DFT results

At the SCAN+rVV10 level, fluorite-type cobalt disilicide shows an average DOS within approximately ±0.2 eV of the Fermi level of 0.321 states/eV per atom and an average Fermi velocity of 7.950 10⁵ m/s.

At the DFT-PBEsol level, W2CuCS2 [No. 156] shows an average DOS within approximately ±0.2 eV of the Fermi level of 0.468 states/eV per atom, an orientationally averaged unscreened plasma frequency of 3.234 eV, an ωp (basal plane) of 3.752 eV, a bare c-axis plasma frequency ωp,c of 1.795 eV, a direction-averaged resistivity scaling figure of merit (ρ0λ) of 17.05 10⁻¹⁶ Ω m² and a (ρλ)_ab of 12.77 10⁻¹⁶ Ω m².

According to DFT (LDA), ZrIrPdAl [No. 216] has an average DOS within approximately ±0.2 eV of the Fermi level of 0.559 states/eV per atom and an average Fermi velocity of 4.454 10⁵ m/s.

According to MS1, CuPtF6 [R-3] (+1% uniaxial strain along [0001]) has an average DOS within approximately ±0.2 eV of the Fermi level of 0.615 states/eV per atom, a spin polarisation in the vicinity of the Fermi level of -100 % and a largest on-site spin moment of 0.808 μB.

At the DFT-PBEsol level, Mn2PtB2 [No. 65] (remark: doubtful: it relaxed to a cell whose proportions differ from the given one's by over 8%) shows an average DOS within approximately ±0.2 eV of the Fermi level of 0.790 states/eV per atom, a spin polarisation in the vicinity of the Fermi level of 0.67 %, a shear modulus (VRH average) of 99.46 GPa, a Young's modulus E in the Hill approximation of 264.1 GPa, a largest on-site spin moment of 1.839 μB and a Poisson's ratio (Voigt–Reuss–Hill average) of 0.328.

At the HISS level, Nb2GaC MAX phase [P63/mmc] (+1.5% biaxial strain in the (0001) plane, other dimensions held) shows an average DOS within approximately ±0.2 eV of the Fermi level of 0.338 states/eV per atom, a strain energy of 9.013 meV atom⁻¹ and an average in-plane stress (σxx + σyy)/2 (tensile > 0) of 6.144 GPa.

At the DFT-r2SCAN level, FeNi2HgN [P4/mmm] (on the lattice of FeNi2ZnN) shows an average DOS within approximately ±0.2 eV of the Fermi level of 0.405 states/eV per atom, a spin polarisation in the vicinity of the Fermi level of -19.50 % and a largest on-site spin moment of 2.396 μB.

According to DFT-HSE06, CaHfCu2 [No. 123] has an average DOS within approximately ±0.2 eV of the Fermi level of 0.616 states/eV per atom and an average Fermi velocity of 4.294 10⁵ m/s.

According to DFT-PBEsol, body-centered cubic molybdenum has an average DOS within approximately ±0.2 eV of the Fermi level of 0.617 states/eV per atom, an average Fermi velocity of 8.032 10⁵ m/s, an orientationally averaged unscreened plasma frequency of 8.848 eV and a direction-averaged resistivity scaling figure of merit (ρ0λ) of 5.854 10⁻¹⁶ Ω m². When it is measured, the plasma energy is 5.78 eV (from infrared Drude fit, optical). When Mo (Im-3m) is measured, the product of resistivity and mean free path is 7.7 10⁻¹⁶ Ω m² (film, 295 K, by Fuchs' model, Fuchs-Sondheimer fit of resistivity against thickness).

According to r2SCAN+SOC, TiWCN [No. 109] has an average DOS within approximately ±0.2 eV of the Fermi level of 0.484 states/eV per atom.

According to DFT-r2SCAN, Y3Cu2Ag [No. 123] has an average DOS within approximately ±0.2 eV of the Fermi level of 0.554 states/eV per atom, an orientationally averaged unscreened plasma frequency of 4.890 eV, an ωp (basal plane) of 5.006 eV, a bare c-axis plasma frequency ωp,c of 4.651 eV, a direction-averaged resistivity scaling figure of merit (ρ0λ) of 12.50 10⁻¹⁶ Ω m² and a (ρλ)_ab of 11.69 10⁻¹⁶ Ω m².

According to DFT-HSE06, VCo3Al2 [No. 123] (on the lattice of VCo3Ga2) has an average DOS within approximately ±0.2 eV of the Fermi level of 0.382 states/eV per atom.

At the AM05 level, Nb3In [Pm-3n] shows an average DOS within approximately ±0.2 eV of the Fermi level of 1.556 states/eV per atom.

At the optB88-vdW level, YZrP2 [No. 166] shows an average DOS within approximately ±0.2 eV of the Fermi level of 0.396 states/eV per atom and an average Fermi velocity of 6.155 10⁵ m/s.

At the PBEsol+SOC level, HfRuFe4 [F-43m] shows an average DOS within approximately ±0.2 eV of the Fermi level of 1.121 states/eV per atom, a largest on-site spin moment of 2.206 μB and a largest orbital moment magnitude on any atom of 0.063 μB.

At the HSE12s level, Rh2Co3Ni [C2/m] (+2% uniaxial strain along [001]) (remark: doubtful: the cell isn't fully relaxed) shows an average DOS within approximately ±0.2 eV of the Fermi level of 0.275 states/eV per atom, a spin polarisation in the vicinity of the Fermi level of -3.23 %, a largest on-site spin moment of 2.543 μB, a strain energy of 5.789 meV atom⁻¹ and a uniaxial stress (+ tensile, − compressive) of 1.354 GPa.

At the DFT-r2SCAN level, Mg6AuGa [No. 139] shows an average DOS within approximately ±0.2 eV of the Fermi level of 0.321 states/eV per atom.

According to DFT-PBEsol, CoNiAl2 [No. 8] has an average DOS within approximately ±0.2 eV of the Fermi level of 0.561 states/eV per atom, an average Fermi velocity of 3.204 10⁵ m/s, a shear modulus (VRH average) of 91.66 GPa, a Young's modulus E in the Hill approximation of 233.8 GPa, an orientationally averaged unscreened plasma frequency of 4.090 eV and a direction-averaged resistivity scaling figure of merit (ρ0λ) of 11.96 10⁻¹⁶ Ω m².

At the TM level, MoMn2Pt [No. 123] (remark: doubtful: it relaxed to a cell whose proportions differ from the given one's by over 8%) shows an average DOS within approximately ±0.2 eV of the Fermi level of 0.767 states/eV per atom, an average Fermi velocity of 2.948 10⁵ m/s, a spin polarisation in the vicinity of the Fermi level of -39.60 % and a largest on-site spin moment of 2.603 μB.

According to DFT-HSE06, Hf2Ru [No. 139] (on the lattice of Ti2Ru) has an average DOS within approximately ±0.2 eV of the Fermi level of 0.599 states/eV per atom and an average Fermi velocity of 5.519 10⁵ m/s.

According to DFT-PBEsol, SrPd2SiAs [No. 107] has an average DOS within approximately ±0.2 eV of the Fermi level of 0.468 states/eV per atom, a shear modulus (VRH average) of 43.94 GPa, a Young's modulus E in the Hill approximation of 115.3 GPa, an elastic stiffness constant C11 of 170.5 GPa, an elastic stiffness constant C12 of 46.29 GPa and an elastic stiffness constant C13 of 82.75 GPa.

According to DFT (LDA), NiAs-type titanium monoselenide [No. 194] (+2% biaxial strain in the (11-20) plane, other dimensions held) has an average DOS within approximately ±0.2 eV of the Fermi level of 0.684 states/eV per atom, a strain energy of 12.99 meV atom⁻¹ and an average in-plane stress (σxx + σyy)/2 (tensile > 0) of 6.195 GPa.

According to DFT (LDA), TaNi6Sn [No. 123] (+2% biaxial strain in the (110) plane, other dimensions held) has an average DOS within approximately ±0.2 eV of the Fermi level of 0.604 states/eV per atom.

According to MS0, W3Al2 [P4/mbm] has an average DOS within approximately ±0.2 eV of the Fermi level of 0.686 states/eV per atom.

At the DFT (LDA) level, Sc3Zr [No. 25] shows an average DOS within approximately ±0.2 eV of the Fermi level of 1.780 states/eV per atom and an average Fermi velocity of 1.750 10⁵ m/s.

According to DFT-HSE06, Ta2SiGe [P2/m] has an average DOS within approximately ±0.2 eV of the Fermi level of 0.318 states/eV per atom, an average Fermi velocity of 9.482 10⁵ m/s, a shear modulus (VRH average) of 94.05 GPa, a Young's modulus E in the Hill approximation of 241.3 GPa, a Poisson's ratio (Voigt–Reuss–Hill average) of 0.283 and a vL (polycrystal) of 5.108 km s⁻¹.

According to AM05, NiAgAl [Cmcm] has an average DOS within approximately ±0.2 eV of the Fermi level of 0.420 states/eV per atom.

According to DFT-PBEsol, PdZn3N [No. 221] (on the lattice of PdCu3N) has an average DOS within approximately ±0.2 eV of the Fermi level of 0.334 states/eV per atom, an orientationally averaged unscreened plasma frequency of 5.570 eV and a direction-averaged resistivity scaling figure of merit (ρ0λ) of 10.02 10⁻¹⁶ Ω m².

According to DFT-HSE06, Hf2ZrGa3 [Cmmm] has an average DOS within approximately ±0.2 eV of the Fermi level of 0.503 states/eV per atom, a shear modulus (VRH average) of 64.65 GPa, a Young's modulus E in the Hill approximation of 163.6 GPa, a Poisson's ratio (Voigt–Reuss–Hill average) of 0.265, a vL (polycrystal) of 4.524 km s⁻¹ and an aggregate shear-wave velocity VS of 2.558 km s⁻¹.

At the DFT-r2SCAN level, W2N (ditungsten nitride) [No. 194] shows an average DOS within approximately ±0.2 eV of the Fermi level of 0.575 states/eV per atom.

According to LAK, MoAu3Zn2 [No. 123] has an average DOS within approximately ±0.2 eV of the Fermi level of 0.408 states/eV per atom.

According to DFT-PBEsol, Ti2Pd3 [No. 12] has an average DOS within approximately ±0.2 eV of the Fermi level of 1.037 states/eV per atom, an orientationally averaged unscreened plasma frequency of 3.113 eV and a direction-averaged resistivity scaling figure of merit (ρ0λ) of 14.16 10⁻¹⁶ Ω m².